At the rev-vdW-DF2 level, SbTeSe4 (space group C2/c) (+0.75% biaxial strain in the (001) plane) shows a volume of 27 Å³/atom.

At the PBEsol level, MgMoSe4 (space group P2/c) shows a volume of 23 Å³/atom.

According to PET-OMat-S (machine-learned potential), CoRuSb2 (space group P21/m, #11) has a volume of 18 Å³/atom.

According to PBEsol, β′-MoO3 (space group P21/c) has a volume of 14 Å³/atom. When it is measured, the volume is 13.18 Å³/atom (diffraction).